Simulation summary

ZrSiO4 (space group Cmmm) was studied in HSE06@PBE, where its calculated band gap equals 3.43 eV. As measured, ZrSiO4 (body-centred tetragonal, I41/amd) has a band gap of 6.5 eV (approximate).

RhPdCoFe (space group Pmmm, no. 47) (on the lattice of FeCoPdNi) was studied in vdW-DF-cx, where its net moment equals 1.21 μB/atom.

Within DFT (r2SCAN), Hg2CdMgS4 (space group Pmm2, no. 25) is found to have a density of 5.529 g/cm³, a mean distance to the nearest neighbour of 2.503 Å, a lattice constant a of 4.154 Å, a lattice constant b of 8.300 Å, a lattice constant c of 5.803 Å and a mean distance from the S site to its 4 nearest neighbours of 2.534 Å.

BiOF (space group Fddd) was studied in DFT (PBEsol), where its calculated band gap equals 2.87 eV. In the lab, BiOF (P4/nmm) shows a band gap of 3.93 eV (powder, diffuse reflectance).

Within PET-OMat-S (machine-learned potential), Ni3Pt3Fe2 (space group P4mm, no. 99) (+2% biaxial strain in the (001) plane, other dimensions held) is found to have an energy relative to the unstrained cell of 13.14 meV/atom and a mean in-plane stress, positive in tension of 7.831 GPa.

CoB (cobalt monoboride) (space group Pnma, no. 62) was studied in DFT (PBEsol), where its lattice constant a equals 5.078 Å, its lattice constant b equals 3.050 Å, its lattice constant c equals 3.884 Å, its density equals 7.702 g/cm³ and its mean distance to the nearest neighbour equals 1.953 Å. Experiment gives it a = 5.25, b = 3.042, c = 3.956 Å (powder X-ray diffraction, on the paper's own axes) and a density of 7.25 g/cm³ (orthorhombic).

Within DFT (PBEsol), SnHfS4 (space group Imma, no. 74) (-2.25% biaxial strain in the (010) plane) is found to have a calculated band gap of 0.00 eV.

CaCl2 (calcium dichloride) (space group Fm-3m, no. 225) was studied in SCAN, where its volume equals 24.8 Å³/atom. As measured, CaCl2 (Pnnm) has a volume of 28.09 Å³/atom (diffraction).

CsCl-type CuPd was studied in PET-OMat-S (machine-learned potential), where its volume equals 13.6 Å³/atom. As measured, it has a volume of 13.34 Å³/atom (diffraction).

TaZrB2 (space group P4/mmm, no. 123) was studied in DFT (PBEsol), where its volume equals 12.9 Å³/atom.

TiZrSr2O6 (space group P4/mmm, no. 123) was studied in DFT (r2SCAN), where its volume equals 13.2 Å³/atom.

SnHf2Pb3O9 (space group Pm, no. 6) was studied in DFT (r2SCAN), where its density equals 9.768 g/cm³, its mean distance to the nearest neighbour equals 2.103 Å, its lattice constant a equals 5.891 Å, its lattice constant b equals 4.112 Å, its lattice constant c equals 9.196 Å and its β of the conventional cell equals 108.7 °.